L10 FeNi (P4/mmm), started as P4/mmm by PBE => ΔE_f -0.06 eV atom⁻¹
ordered Ge0.25Si0.75O2 (C2/m), +0.75% biaxial strain in the (100) plane by rigid-ion Morse (force field) => volume 8.7 Å³ per atom
BrCaH (P4/nmm) by revPBE+D3(BJ) (remark: doubtful: it relaxed to a cell whose proportions differ from the given one's by over 8%) => lowest zone-center optical phonon frequency (negative if imaginary) 102.8 cm⁻¹
AsIn (P4/mmm) by PBEsol => a-axis length 2.855 angstrom, unit cell dimension c 5.679 angstrom, calculated density 6.807 g/cm^3, mean nearest-neighbour (NN) spacing 2.839 angstrom, shortest interatomic distance involving In 2.839 angstrom; vs experimental value: AsIn (F-43m): density = 5.66 g/cm³ (given as specific gravity)
ordered SnS0.5Se1.5 (P-6m2), on the lattice of W2SSe3 by PBE (remark: doubtful) => density of electronic states g(E) within roughly 0.4 eV on either side of the Fermi level 0.590 states/eV per atom
CsCl-type MgSc, -2% uniaxial strain along [110] by LDA (remark: without LO-TO splitting) => highest-frequency Γ mode without LO–TO splitting 283 cm⁻¹
BaCaMn2O6 (P4/mmm), +0.5% biaxial strain in the (001) plane by PBE (remark: not the ground state) => magnetization M 0.60 μB/atom
β-N4Si3, -0.5% biaxial strain in the (10-10) plane by GFN1-xTB (tight binding) => hole effective mass m_h* harmonically averaged over directions 1.683 m₀, strain energy per atom 0.616 meV per atom, average of the two in-plane principal stresses (tension taken as positive) -1.750 GPa
In4N3Sb (P3m1) by optB88-vdW => volume 20.9 Å³ per atom
Ni5Ti (F-43m) by LDA => Poisson's ratio from the Hill-averaged bulk and shear moduli 0.294, polycrystalline P-wave velocity 6.707 km/s, transverse elastic wave velocity in the polycrystal 3.622 km/s, θ_D^el 542.0 K
NiO2Zn (R-3m) by PBEsol => magnetization M 0.00 μB/atom
CdHgSTe (P3m1) by PBE => ΔE_f -0.27 eV atom⁻¹
IPPbSr, two-dimensional structure by PBEsol (remark: without LO-TO splitting) => highest-frequency Γ mode without LO–TO splitting 267 cm⁻¹
wurtzite AlP (P63mc), +2% biaxial strain in the (0001) plane, other dimensions held by HSE06@PBE => calculated minimum direct band gap 2.890 eV; vs experimental value: unstrained AlP (F-43m): smallest direct gap = 3.6 eV (298 K, at zone centre)
KNbO3 (Pm-3m) by SCAN => ΔE_f -2.72 eV atom⁻¹; vs experimental value: KNbO3 (orthorhombic perovskite, Amm2): formation enthalpy = -1336 kJ/mol (powder, 298 K, oxide melt solution calorimetry with thermochemical cycle)
MoNi3Ru3Ti (P4mm) by MACE-MPA-0 (machine-learned potential) => c44 130.7 GPa, Poisson's ratio from the Hill-averaged bulk and shear moduli 0.316, polycrystalline P-wave velocity 5.884 km/s, transverse elastic wave velocity in the polycrystal 3.053 km/s, θ_D^el 430.1 K